Simulation summary

Compound	Symmetry	System	experiment	Method	Remark	Result
lanthanum oxide fluoride	P4₂/mmc	-	LaOF (R-3m): formation enthalpy = -1211 kJ/mol (powder, 298 K, oxide melt drop solution calorimetry)	r2SCAN	-	E_f -4.10 eV atom⁻¹
SrPb₂(PF₆)F₅	P1	gap: HSE06, wavelength: 589, thickness: 500	-	r²SCAN+rVV10 with independent particles and HSE06's gap, at 589 nm	-	refractive index n at 589 nm (below the direct band gap) 1.63; birefringence at 589 nm (if below the direct band gap) 0.018
Ca2MnGe2	Cmcm	-	-	r2SCAN	-	E_f -0.66 eV atom⁻¹
CaCu2O4	P-1	-	-	r2SCAN	-	net spin moment 0.00 μB/atom
YAuIn	P6̄2m	-	-	PBE	-	K0 84 GPa
indium sesquitelluride	Cc	-	-	HSEsol	-	net spin moment 0.00 μB/atom
Ni2PdBr6	P2/m	-	-	r²SCAN+rVV10	the magnetic order is undecided	largest site-resolved magnetic moment 1.53 μB; μ0M 0.21 T; E(lowest non-FM order) − E(FM) 0.0 meV per magnetic atom
RbFeF₃	Cmmm	-	RbFeF3 (phase not stated): saturation moment per atom = 0.103 μB (1.46 K, weak spontaneous moment)	r²SCAN+U	-	net spin moment 0.00 μB/atom